Calculated properties

[rev-vdW-DF2] AuRb₃I₂ (space group I4/mmm, tetragonal): lowest optical-branch frequency at the BZ center (negative for an imaginary mode) = 22.89 cm^-1
[PBEsol] FeSi (space group Pm-3m), +2% biaxial strain in the (111) plane, other dimensions held (remark: without LO-TO splitting): highest optical phonon frequency at Γ = 325 cm^-1 [experiment: unstrained FeSi (cubic B20, P213): highest zone-centre phonon = 454 cm⁻¹ (single crystal, 4 K, far-infrared reflectivity)]
[LDA] Mo₃S₃Se₂Te (space group P3m1, trigonal), +0.8% strain applied along the [1-100] axis: atomic volume = 19.0 Å³ per atom
[r2SCAN] Fr₂AsP₂ (space group Fmmm, orthorhombic): atomic volume = 39.5 Å³ per atom
[r2SCAN] PdSrH₂ (space group R-3m, rhombohedral): hole eff. mass (directional harmonic avg.) = 0.371 mₑ
[HSE06] InZn₃Mg₄ (space group P4/mmm, tetragonal): computed band gap E_g = 0.00 eV
[r2SCAN] NiMoSi₂ (space group P4/nmm, tetragonal): formation energy from the elements = -0.48 eV/atom
[PBEsol] GaCo₂Y₃ (space group P4/mmm, tetragonal), (001) plane strained biaxially by -0.75% (remark: doubtful): total magnetic moment per atom = 0.16 μB/atom
[vdW-DF] In4SSe3Te2 (space group R3m): D(E) averaged from about 0.2 eV below to about 0.2 eV above E_F = 0.207 states/eV per atom
[PBEsol] Al3Y2GaN6 (space group P-6m2): m_e* = 0.21 mₑ
[PET-OMat-S (machine-learned potential)] NiMgO₂ (space group Pmmm, orthorhombic), -1.5% strain applied along the [001] axis: maximum phonon frequency at Γ (simulation cell) = 546.1 cm^-1, E_strained − E_unstrained = 1.640 meV per atom, σ (uniaxial, tension positive) = -3.821 GPa
[HSE12] Ru₂Ta (space group Cmmm, orthorhombic): D(E) averaged from about 0.2 eV below to about 0.2 eV above E_F = 0.621 states/eV per atom, VRH shear modulus G = 111.9 GPa, E_VRH = 297.9 GPa, ν_H = 0.331, isotropic aggregate V_P = 5.551 km/s, transverse wave speed c_T in a polycrystalline solid = 2.791 km/s
[r2SCAN] FeMn₂V₃ (space group P4/mmm, tetragonal) (remark: doubtful): D(E) averaged from about 0.2 eV below to about 0.2 eV above E_F = 0.522 states/eV per atom, spin polarization ratio near the Fermi energy = 25.87 %, VRH shear modulus G = 88.77 GPa, E_VRH = 206.2 GPa, elastic modulus C11 = 203.9 GPa, elastic modulus C12 = 52.45 GPa
[r2SCAN] CaN₂ (calcium diazenide) (space group I4/mmm, tetragonal), lattice fixed to that of SrN₂ (remark: doubtful): basal-plane resistivity due to electron-phonon scattering at room temperature = 98.75 μΩ-cm, phonon-limited resistivity along the c axis at room temperature = 51.30 μΩ-cm, electron-phonon coupling constant λ = 1.330, electron MFP at room temperature = 1.721 nm
[rev-vdW-DF2] NiScSi (space group P-62m, hexagonal), lattice fixed to that of ScNiAl: computed band gap E_g = 0.00 eV
[rMS-RPBEl] CoAsO₄ (space group C2/m, monoclinic), 4 GPa: computed minimum direct band gap = 2.067 eV
[PBEsol] Zn2SnPbSb4 (space group I-4), at 1.5 GPa: atomic volume = 30.7 Å³ per atom
[HSE06] ordered In₀.₂₅Al₀.₅Ga₀.₂₅As₀.₅Sb₀.₅ (space group Pm, monoclinic): computed band gap E_g = 0.73 eV
[PBEsol+D3] Bi₂SrS₆ (space group P-31m, trigonal): D(E) averaged from about 0.2 eV below to about 0.2 eV above E_F = 0.336 states/eV per atom
[HSE06] InHf₂O (space group R3m, rhombohedral): computed band gap E_g = 0.00 eV
[r2SCAN-L] Nb₃TiC₂N₂ (space group P4/mmm, tetragonal): D(E) averaged from about 0.2 eV below to about 0.2 eV above E_F = 0.398 states/eV per atom
[LDA] CsRb2I3 (space group P-3m1) (remark: without LO-TO splitting): highest optical phonon frequency at Γ = 104 cm^-1
[SG4] AlIn₂P₂As (space group I-4m2, tetragonal), 2 GPa: computed minimum direct band gap = 1.061 eV
[PET-OMAD-S (machine-learned potential)] GaW₂P (space group P4mm, tetragonal): K_0 = 196 GPa
[mTASK] CaMgSn2O6 (space group R3): m_e* = 0.41 mₑ
[HSE06+D3(BJ)] GaAl₅Te₆ (space group Cm, monoclinic): computed band gap E_g = 2.05 eV
[PBEsol] Mg3Sc4Hf (space group P4/mmm) (remark: without LO-TO splitting): highest optical phonon frequency at Γ = 260 cm^-1
[PBEsol] Ga₂ScZr₆O₃ (space group C2/m, monoclinic) (remark: without LO-TO splitting): highest optical phonon frequency at Γ = 481 cm^-1
[RS-DDH] Sr₃Na₃AsSb₂ (space group P-62m, hexagonal), lattice fixed to that of Na₃Ba₃AsSb₂: computed minimum direct band gap = 1.317 eV
[vdW-DF2] PdPtScY (space group F-43m, cubic): formation energy from the elements = -1.13 eV/atom
[r2SCAN50] Au₂ThK₂Te₄ (space group C2/m, monoclinic): computed minimum direct band gap = 3.163 eV
[PBEsol] GaTaHf (space group P4/nmm, tetragonal): lowest optical-branch frequency at the BZ center (negative for an imaginary mode) = 82.57 cm^-1